{"compound": "Ti₂Si (titanium silicide)", "space_group": "P-62m", "method": "DFT (r2SCAN)", "volume [Å³/atom]": 16}
{"compound": "La₄Ti₃O₁₂ (lanthanum titanium oxide)", "space_group": "R-3", "measured": "optical gap = 3.9 eV (at an unstated temperature, from a diffuse-reflectance Tauc plot, on a powder)", "method": "hybrid DFT (HSE06)", "computed band gap [eV]": 4.6}
{"compound": "TaMoN (tantalum molybdenum nitride)", "space_group": "P4/nmm", "system": "(001) slab", "method": "RPBE", "adsorption energy of C by RPBE [eV]": 4.07}
{"compound": "DyCoB", "space_group": "P4/nmm", "method": "r²SCAN+rVV10", "density [g/cm³]": 8.35, "energy above competing phases [meV/atom]": -8, "states at Fermi level [per eV per atom]": 0.45}